Computed values

According to PBE0, Ba4Cl2Ge3S9 (P63) has a calculated band gap Eg of 4.56 eV. When it is measured, the band gap is 2.91 eV (hexagonal).
According to G₀W₀@r²SCAN, cubic F2Sr (geometry optimized with r2SCAN) has a calculated band gap Eg of 11.08 eV.
According to HSE06, C40 CrSi2 has a calculated band gap Eg of 1.38 eV. In experiments on CrSi2 (P6222), the band gap is 0.4 eV (hexagonal C40, quoted from earlier experiments).
According to HSE06, BiCu3O2(SeO3)2Cl (Pmmn) has a calculated band gap Eg of 3.18 eV.
According to RPBE, perovskite O3TiY has a calculated band gap Eg of 0.00 eV. In experiments on it, the band gap is 1.0 eV (perovskite, Mott insulator).
At the PBEsol level, tetragonal AuCsI3 perovskite shows a calculated band gap Eg of 0.41 eV. As measured, it has a band gap of 1.31 eV (mixed-valence double perovskite, direct).
According to LC-ωPBE, Ba2O8V2Zn (P21/c) (geometry optimized with r2SCAN) has a calculated band gap Eg of 10.72 eV.
At the PBE0 level, beta-NaFeO2-type InLiS2 shows a calculated band gap Eg of 4.03 eV. As measured, it has a band gap of 3.72 eV (orthorhombic wurtzite-type (beta-NaFeO2 type), single crystal, 80 K, optical absorption edge).
At the revTPSS level, S3Zr (P21/m) (remark: it relaxed far from the starting structure) shows a calculated band gap Eg of 1.13 eV. When it is measured, the band gap is 2.0 eV (roughly, at an unstated temperature).
According to G₀W₀@r²SCAN, Cd12Ge17B8O58 (P-4) (on the r2SCAN structure) has a calculated band gap Eg of 4.53 eV. Experimentally, Cd12Ge17B8O58 (phase not stated) has a band gap of 4.27 eV (powder).
According to evGW0, AgBiP2S6 (P-1) (geometry optimized at the r²SCAN+rVV10 level) has a calculated band gap Eg of 2.21 eV. Experimentally, it has a band gap of 1.7 eV (powder, 295 K, diffuse reflectance).
At the r²SCAN0 level, perovskite GeO3Sr shows a calculated band gap Eg of 3.58 eV. Measurements on it find a band gap of 2.7 eV (cubic perovskite).